Computed values

When BaSrF2Cl2 (R-3m) is calculated with PET-MAD-S 1.6 (machine-learned potential), the C$_{44}$ is 11.69 GPa. When MnFe$_2$Ni$_9$ (#123) is calculated with MEAM (force field), the C$_{44}$ is 103.8 GPa. We ran MACE-MPA-0 (machine-learned potential) on Cd$_4$S$_3$Te (#156) and found that its C$_{44}$ is 11.78 GPa, its VRH Poisson's ratio is 0.362, its v$_L$ (polycrystal) is 3.534 km/s, its transverse elastic wave velocity in the polycrystal is 1.643 km/s and its Debye temperature from elastic constants is 179.8 K. When RbLaHf$_2$O$_6$ (#123) is calculated with SevenNet-l3i5 (machine-learned potential), the C$_{44}$ is 74.18 GPa, the VRH Poisson's ratio is 0.269, the v$_L$ (polycrystal) is 5.991 km/s, the transverse elastic wave velocity in the polycrystal is 3.369 km/s and the Debye temperature from elastic constants is 460.9 K. We ran PBEsol on GaB$_2$As$_3$ (#156) (using the AlB$_2$As$_3$ cell parameters) and found that its C$_{44}$ is 61.71 GPa, its VRH Poisson's ratio is 0.215, its v$_L$ (polycrystal) is 6.053 km/s, its transverse elastic wave velocity in the polycrystal is 3.647 km/s and its Debye temperature from elastic constants is 471.5 K. We ran PET-OMat-S (machine-learned potential) on CaCu5-type ThNi$_5$ and found that its C$_{44}$ is 70.57 GPa, its VRH Poisson's ratio is 0.312, its v$_L$ (polycrystal) is 4.901 km/s, its transverse elastic wave velocity in the polycrystal is 2.562 km/s and its Debye temperature from elastic constants is 354.5 K. As measured, ThNi5 (P6/mmm) has a Debye temperature of 365.5 K (Haucke compound, polycrystal, calorimetric, low-temperature calorimetry). When chalcopyrite AgInTe$_2$ is calculated with PET-MAD-S 1.6 (machine-learned potential), the C$_{44}$ is 16.16 GPa, the VRH Poisson's ratio is 0.378, the v$_L$ (polycrystal) is 3.068 km/s, the transverse elastic wave velocity in the polycrystal is 1.361 km/s and the Debye temperature from elastic constants is 141.1 K. When it is measured, the longitudinal speed of sound is 3.125 km/s (polycrystal, 295 K, ultrasonic pulse-echo), the transverse speed of sound is 1.5 km/s (at room temperature, by ultrasonic pulse-echo, on a polycrystal) and the Debye temperature is 156 K (chalcopyrite, calorimetric, 0 K value, low-temperature specific heat). When V$_6$PtPd (#123) is calculated with MACE-MPA-0 (machine-learned potential), the C$_{44}$ is 85.52 GPa. When Ba$_2$AgAuSb$_2$ (#187) is calculated with MACE-MPA-0 (machine-learned potential), the C$_{44}$ is 24.57 GPa, the VRH Poisson's ratio is 0.238, the v$_L$ (polycrystal) is 3.181 km/s, the transverse elastic wave velocity in the polycrystal is 1.865 km/s and the Debye temperature from elastic constants is 194.5 K. When SiGe (#186) (P63mc starting geometry) is calculated with Tersoff (force field), the C$_{44}$ is 51.36 GPa. We ran MACE-MPA-0 (machine-learned potential) on ZrMoCoSi$_2$ (#119) and found that its C$_{44}$ is 57.29 GPa and its VRH Poisson's ratio is 0.383. When SnSi$_3$C$_4$ (#215) is calculated with r2SCAN, the C$_{44}$ is 202.9 GPa, the VRH Poisson's ratio is 0.186, the hardness (Vickers, empirical estimate) is 24.12 GPa, the v$_L$ (polycrystal) is 9.594 km/s, the transverse elastic wave velocity in the polycrystal is 5.960 km/s and the Debye temperature from elastic constants is 864.4 K. We ran PET-OMAD-S (machine-learned potential) on Ca$_4$Cu$_2$PbBi (#166) and found that its C$_{44}$ is 21.40 GPa. We ran PET-OMat-S (machine-learned potential) on potarite (PdHg) (P4/mmm) and found that its C$_{44}$ is 45.48 GPa, its VRH Poisson's ratio is 0.371, its v$_L$ (polycrystal) is 3.320 km/s, its transverse elastic wave velocity in the polycrystal is 1.502 km/s and its Debye temperature from elastic constants is 192.1 K. When Sb$_4$Te$_2$Se (#166) is calculated with PET-MAD-S 1.6 (machine-learned potential) (remark: doubtful: it relaxed to a cell whose proportions differ from the given one's by over 8%), the C$_{44}$ is 13.84 GPa. We ran MACE-MPA-0 (machine-learned potential) on HfWCGe (R3m) and found that its C$_{44}$ is 45.81 GPa, its VRH Poisson's ratio is 0.329, its v$_L$ (polycrystal) is 4.393 km/s, its transverse elastic wave velocity in the polycrystal is 2.218 km/s and its Debye temperature from elastic constants is 303.2 K. When wurtzite CdSe is calculated with PET-MAD-S 1.6 (machine-learned potential), the C$_{44}$ is 13.78 GPa, the VRH Poisson's ratio is 0.349, the v$_L$ (polycrystal) is 3.560 km/s, the transverse elastic wave velocity in the polycrystal is 1.714 km/s and the Debye temperature from elastic constants is 187.1 K. Experimentally, it has a C44 of 13.2 GPa (at room temperature, on a single crystal), a Poisson's ratio of 0.38 (polycrystal, 295 K, from pulse-echo speeds of sound), a longitudinal speed of sound of 3.86 km/s (single crystal, 300 K, piezoelectrically active mode), a transverse speed of sound of 1540 m/s, or 1.54 km/s (hexagonal, class 6mm, piezoelectrically stiffened shear mode v4D) and a Debye temperature of 181.7 K (at 0 K). We ran PET-MAD-S 1.6 (machine-learned potential) on SiGe$_5$N$_8$ (#82) and found that its C$_{44}$ is 171.1 GPa, its VRH Poisson's ratio is 0.273, its hardness (Vickers, empirical estimate) is 17.73 GPa, its v$_L$ (polycrystal) is 8.300 km/s, its transverse elastic wave velocity in the polycrystal is 4.636 km/s and its Debye temperature from elastic constants is 692.5 K. We ran GFN1-xTB (tight binding) on NbSi5C6 (P3m1) (remark: doubtful: the cell is unstable against strain in DFT) and found that its C$_{44}$ is 72.91 GPa. We ran SevenNet-0 (machine-learned potential) on K$_6$O$_2$BrI (#123) and found that its C$_{44}$ is 11.34 GPa. We ran PET-OMat-S (machine-learned potential) on BaCd$_2$Sb$_2$ (#164) and found that its C$_{44}$ is 10.97 GPa. When Sn$_3$CGe$_2$ (#156) is calculated with PET-OMat-S (machine-learned potential), the C$_{44}$ is 27.12 GPa. We ran GFN1-xTB (tight binding) on In$_6$N$_5$P (#156) and found that its C$_{44}$ is 18.61 GPa, its VRH Poisson's ratio is 0.348, its hardness (Vickers, empirical estimate) is 3.607 GPa, its v$_L$ (polycrystal) is 4.197 km/s, its transverse elastic wave velocity in the polycrystal is 2.026 km/s and its Debye temperature from elastic constants is 255.1 K. We ran PBEsol on In$_2$GaN$_3$ (#119) and found that its C$_{44}$ is 93.21 GPa, its VRH Poisson's ratio is 0.311, its hardness (Vickers, empirical estimate) is 9.712 GPa, its v$_L$ (polycrystal) is 5.896 km/s, its transverse elastic wave velocity in the polycrystal is 3.090 km/s and its Debye temperature from elastic constants is 426.7 K. We ran PBEsol on ordered In$_{0.75}$Al$_{0.25}$Bi (P3m1, #156) (remark: doubtful) and found that its C$_{44}$ is 13.38 GPa, its VRH Poisson's ratio is 0.321, its v$_L$ (polycrystal) is 2.889 km/s, its transverse elastic wave velocity in the polycrystal is 1.484 km/s and its Debye temperature from elastic constants is 149.3 K. When Rh (#225) is calculated with optB88-vdW, the C$_{44}$ is 180.4 GPa. Experiment gives it a C44 of 184 GPa (fcc, 300 K). When InGaAs$_2$ (#156) is calculated with vdW-DF2 (remark: doubtful), the C$_{44}$ is 20.01 GPa, the VRH Poisson's ratio is 0.254, the hardness (Vickers, empirical estimate) is 3.508 GPa, the v$_L$ (polycrystal) is 3.867 km/s, the transverse elastic wave velocity in the polycrystal is 2.221 km/s and the Debye temperature from elastic constants is 237.8 K. We ran MACE-MPA-0 (machine-learned potential) on NaCu$_3$O$_2$ (#166) and found that its C$_{44}$ is 5.95 GPa, its VRH Poisson's ratio is 0.458, its v$_L$ (polycrystal) is 4.147 km/s, its transverse elastic wave velocity in the polycrystal is 1.155 km/s and its Debye temperature from elastic constants is 159.8 K. We ran SevenNet-l3i5 (machine-learned potential) on RuCoAl$_2$ (#123) and found that its C$_{44}$ is 79.97 GPa, its VRH Poisson's ratio is 0.315, its v$_L$ (polycrystal) is 6.591 km/s, its transverse elastic wave velocity in the polycrystal is 3.428 km/s and its Debye temperature from elastic constants is 489.7 K. When Ti2V2Mn2FeCo (P4mm) is calculated with SevenNet-0 (machine-learned potential), the C$_{44}$ is 18.72 GPa, the VRH Poisson's ratio is 0.431, the v$_L$ (polycrystal) is 5.954 km/s, the transverse elastic wave velocity in the polycrystal is 2.066 km/s and the Debye temperature from elastic constants is 302.2 K. We ran GFN1-xTB (tight binding) on GaAlP2 (P-4m2) and found that its C$_{44}$ is 49.79 GPa, its VRH Poisson's ratio is 0.266, its hardness (Vickers, empirical estimate) is 5.834 GPa, its v$_L$ (polycrystal) is 6.346 km/s, its transverse elastic wave velocity in the polycrystal is 3.585 km/s and its Debye temperature from elastic constants is 424.3 K. We ran EAM (force field) on Pd$_3$Ag (#139) and found that its C$_{44}$ is 62.45 GPa and its VRH Poisson's ratio is 0.385.